{"compound": "KNO₃ phase IV", "space_group": "Pnma, orthorhombic", "system": "(010)-oriented surface, 10.6 Å film", "method": "PBE+D3(BJ)", "ionization potential [eV]": 6.1}
{"compound": "CaKCO₃F", "system": "slab cut parallel to the (11-20) plane, about 8 Å thick, with S for the outermost O", "method": "r²SCAN+rVV10", "ionization potential [eV]": 5.8}
{"compound": "AlInAsSb", "space_group": "R3m, rhombohedral", "system": "(11-20)-oriented surface, 6.6 Å film", "method": "HSE03", "ionization potential [eV]": 5.2}
{"compound": "MgC₂", "space_group": "I4/mmm, tetragonal", "system": "(001)-oriented surface, 14.1 Å film", "method": "HSE06@PBE", "ionization potential [eV]": 7.6}
{"compound": "wurtzite ZnTe", "space_group": "P6₃mc, hexagonal", "system": "(10-10)-oriented surface, 15.1 Å film", "method": "GGA-PBE", "ionization potential [eV]": 5.2, "observed": "ZnTe (cubic): ionisation energy = 5.76 eV (298 K, photoelectric threshold)"}
{"compound": "Mg₂SSe", "space_group": "P3m1, trigonal", "system": "(11-20)-oriented surface, 10.4 Å film", "method": "HSE06@PBE", "ionization potential [eV]": 6.9}
{"compound": "Hg₂Mg₂S₃Se", "space_group": "R3m, rhombohedral", "system": "(11-20)-oriented surface, 4.2 Å film", "method": "GGA-PBE", "ionization potential [eV]": 6.0}
{"compound": "Sn₃Se₂Te", "space_group": "Immm, orthorhombic", "system": "(100)-oriented surface, 8.7 Å film", "method": "LDA", "ionization potential [eV]": 4.6}
{"compound": "zinc blende ZnS", "system": "(110)-oriented surface, 7.7 Å film", "method": "LDA", "ionization potential [eV]": 6.3, "observed": "ionisation energy = 7.5 eV ((110) face, photoemission)"}
{"compound": "MgSiAs₂", "space_group": "Pna2₁, orthorhombic", "system": "(010)-oriented surface, 12.6 Å film", "method": "HSE06@PBE", "ionization potential [eV]": 5.7}
{"compound": "Bi2O2Te", "space_group": "I4/mmm", "system": "(101) surface, 11.4 Å film", "method": "r²SCAN", "ionization potential [eV]": 4.1}
{"compound": "GaAlN₂", "space_group": "P-4m2, tetragonal", "system": "(100)-oriented surface, 7.9 Å film", "method": "GGA-PBE", "ionization potential [eV]": 5.5}
{"compound": "Sn₂GeSi", "space_group": "C2/m, monoclinic", "system": "(001)-oriented surface, 7.5 Å film, hydrogen-capped", "method": "PBE+D3", "ionization potential [eV]": 4.8}
{"compound": "BaAg2S2", "space_group": "P-3m1", "system": "(11-20) surface, 6.6 Å film", "method": "HSE06@PBE", "ionization potential [eV]": 4.8}
{"compound": "galena (PbS)", "space_group": "Fm-3m", "system": "(001) surface, 8.8 Å film", "method": "revPBE", "ionization potential [eV]": 4.2, "observed": "PbS (Fm-3m): ionisation energy = 5 eV (photoemission threshold)"}
{"compound": "ZrGeO₄", "space_group": "Cmmm, orthorhombic", "system": "(010)-oriented surface, 16.9 Å film", "method": "GGA-PBE", "ionization potential [eV]": 7.1}
{"compound": "In₂S₃", "space_group": "R-3m, rhombohedral", "system": "two-dimensional (2D) nanosheet, 3 layers", "method": "HSE", "ionization potential [eV]": 7.3}
{"compound": "argutite (GeO₂)", "system": "(110)-oriented surface, 12.5 Å film", "method": "HSE06@PBE", "ionization potential [eV]": 9.3}
{"compound": "CdHgSTe", "space_group": "P3m1", "system": "(11-20) surface, 4.5 Å film", "method": "GGA-PBE", "ionization potential [eV]": 5.6}
{"compound": "RbF", "space_group": "Fm-3m, cubic", "system": "(001)-oriented surface, 5.5 Å film", "method": "HSE06@PBE", "ionization potential [eV]": 7.3}
{"compound": "Rb₂SiBrI₅", "space_group": "I4mm, tetragonal", "system": "(100)-oriented surface, 15.8 Å film", "method": "r²SCAN", "ionization potential [eV]": 6.0}
{"compound": "4H-SiC", "space_group": "P6₃mc, hexagonal", "system": "(10-10)-oriented surface, 10.7 Å film, hydrogen-capped", "method": "GGA-PBEsol", "ionization potential [eV]": 5.0}
{"compound": "Na2HgO2", "space_group": "I4/mmm", "system": "(110) surface, 9.8 Å film", "method": "PBE+D3(BJ)", "ionization potential [eV]": 4.8}
{"compound": "SnGe₂O₆", "space_group": "C2/c, monoclinic", "system": "(001)-oriented surface, 10.6 Å film", "method": "HSE", "ionization potential [eV]": 8.5}